Calculated properties

With PET-MAD-S 1.6 (machine-learned potential), we obtain for PbSn3Rh2 (space group Fmm2) (at 6 gigapascals) a softest optical mode frequency at q = 0 (negative if unstable) of 85.43 1/cm.
With HSE12s, we obtain for ordered BeS0.5Se0.5 (space group P-4m2) (at 8 gigapascals) a calculated Eg of 3.18 eV.
With DFT-PBEsol, we obtain for Zn4SnTe5 (space group Imm2) (remark: without LO-TO splitting) a highest phonon wavenumber at q = 0 (without LO–TO splitting) of 190 1/cm.
With PET-OMat-S (machine-learned potential), we obtain for MoW2Nb3 (space group Amm2) (remark: without LO-TO splitting) a highest phonon wavenumber at q = 0 (without LO–TO splitting) of 244 1/cm.
With r²SCAN-L, we obtain for La3ScS (space group Pm-3m) a V/N of 34.4 Å³ per atom.
With DFT-HSE06, we obtain for CdNa2GeS4 (space group I-4) a conduction-band effective mass of 0.31 mₑ.
Calculations on Sr2BN2I (space group R-3m) with PET-OMat-S (machine-learned potential) yield a formation energy per atom of -1.37 eV per atom.
With DFT-PBEsol, we obtain for D03 Fe3Ge (biaxially strained by +2% in the (110) plane) a density of states N(E) averaged over approximately EF ± 0.2 eV of 0.786 states/eV per atom, a mean carrier speed at the Fermi energy of 2.799 10⁵ m/s, a spin polarisation near the Fermi level of -20.92 %, a maximum site-projected spin moment of 2.577 μ_B, a strain energy Es of 10.97 meV/atom and a mean biaxial stress (tension positive) of 7.187 GPa. Measurements on unstrained Fe3Ge (Pm-3m) find an ordered moment of 2.2 μB (for Fe, by magnetisation measurements).
With MACE-MPA-0 (machine-learned potential), we obtain for Ru2SrS4O2 (space group C2) (remark: doubtful: it relaxed to a cell whose proportions differ from the given one's by over 8%) a formation energy per atom of -0.83 eV per atom.
Calculations on SnZr5 (space group Cmmm) with DFT-PBEsol (remark: doubtful: the average over energy may be far from the value at the Fermi level itself, and can even change the other way) yield a density of states N(E) averaged over approximately EF ± 0.2 eV of 1.093 states/eV per atom.
Calculations on GaAgI4 (space group I-4) with SOGGA yield a formation energy per atom of -0.59 eV per atom.
With optB86b-vdW, we obtain for MgHfGa6 (space group P4/mmm) a density of states N(E) averaged over approximately EF ± 0.2 eV of 0.355 states/eV per atom.